Computed values

crystal & symmetry & system & functional & remark & result & experiment \\
\hline
MgGeO3 & P21/m, no. 11 & under an applied pressure of 1 GPa & rev-vdW-DF2 & - & mean atomic volume 12 Å³ per atom & MgGeO3 (C2/c) at ambient pressure: volume 10.88 Å³/atom (293 K, diffraction) \\
Nb2WMo4 & Fmm2, no. 42 & uniaxially strained by +3.6% along [010] & DFT (PBEsol) & - & calculated bandgap 0.0 eV & - \\
W3TiC2Ge2 & P3m1 & on the lattice of Nb3TiC2Ge2 & DFT (r2SCAN) & - & mean nearest-neighbour distance 2.301 angstrom; mean distance d_avg of the 3 nearest atoms from the W site 2.158 angstrom & - \\
CdBr2 & - & 2D sheet & GLLB-SC & - & electron effective mass 0.44 m₀ & - \\
rhombohedral YOF & - & - & r2SCAN+D3(BJ) & - & calculated bandgap 5.5 eV & band gap 7.2 eV (powder) \\
La3Tl & Pm-3m & - & DFT (LDA) & - & average DOS within approximately ±0.2 eV of the Fermi level 1.353 states/eV per atom; average Fermi velocity 3.085 10⁵ m/s & - \\
Pt5InAl4 & P4/mmm, no. 123 & - & DFT (r2SCAN) & - & calculated bandgap 0.0 eV & - \\
NaCl3 & R-3m & +1% uniaxial strain along [1-100] & MS1 & doubtful: the cells may differ in a second way, such as a distortion that only some of them made, so their differences needn't come from the stated change & calculated smallest valence-to-conduction band gap at the same k-point 3.041 eV & - \\
KIrSe2 & R-3m, no. 166 & - & hybrid DFT (HSE06) & - & formation energy per atom -0.8 eV atom⁻¹ & - \\
ScAu2O4 & I41/a & - & MACE-MPA-0 (machine-learned potential) & - & c44 32.00 GPa; isotropic Poisson ratio (VRH) 0.361; longitudinal wave speed c_L in a polycrystal 4.398 km/s; transverse sound velocity v_t of the polycrystalline aggregate 2.053 km/s; Debye temperature from elastic constants 299.2 K & - \\
Al3B3Sb4As2 & P3m1 & -2.4% biaxial strain in the (0001) plane, other dimensions held & PET-OMAD-S (machine-learned potential) & - & energy difference ΔE with respect to the unstrained lattice 12.58 meV/atom; mean in-plane normal stress in the tension-positive convention -4.030 GPa & - \\
BaSc2Al2O7 & P63/m & at 4.5 GPa & hybrid DFT (HSE06) & - & mean atomic volume 13 Å³ per atom & - \\